According to r²SCAN+rVV10, Sr2GaSiP (space group P21/m) has an incompressibility of 41 GPa. According to r2SCAN, Sc3Mg4Ag (space group P4/mmm) has an incompressibility of 54 GPa. At the r2SCAN level, rhombohedral Ba3 O6 Pt1 Zn1 (space group R-3c) shows an incompressibility of 111 GPa. According to r2SCAN, monoclinic K1 Na3 O5 W1 (space group C2/m) has an incompressibility of 55 GPa. At the r2SCAN level, rhombohedral Mg3 Rh2 Sn2 (space group R-3m) shows an incompressibility of 97 GPa. At the r2SCAN level, rhombohedral Ba1 C4 O12 Zn3 (space group R32) shows an incompressibility of 110 GPa. At the r2SCAN level, orthorhombic Ge1 Nb1 Ni1 (space group Pnma) shows an incompressibility of 204 GPa. At the r2SCAN level, monoclinic Ag1 O5 P1 Zr1 (space group C2/c) shows an incompressibility of 95 GPa. According to r²SCAN+rVV10, tetragonal Cs1 Rb1 S1 (space group P4/nmm) has an incompressibility of 18 GPa. At the r2SCAN level, trigonal Li3 Nb6 O11 (space group P-3m1) shows an incompressibility of 124 GPa. At the r²SCAN+rVV10 level, triclinic C11H11N3O2S (space group P-1) shows an incompressibility of 12 GPa. At the r2SCAN level, cubic Au7 Cr1 (space group Fm-3m) shows an incompressibility of 146 GPa. According to r2SCAN, L12 Ag3In has an incompressibility of 92 GPa. At the r²SCAN+U level, tetragonal O2 V1 (space group I4/m) shows an incompressibility of 148 GPa. Experimentally, O2 V1 (monoclinic M1, P21/c) has a bulk modulus of 213 GPa (300 K, high-pressure powder XRD). At the r2SCAN level, monoclinic C1 Hf1 Ti1 (space group C2/m) shows an incompressibility of 138 GPa. According to r2SCAN, CeAgSn (space group P63mc) has an incompressibility of 67 GPa.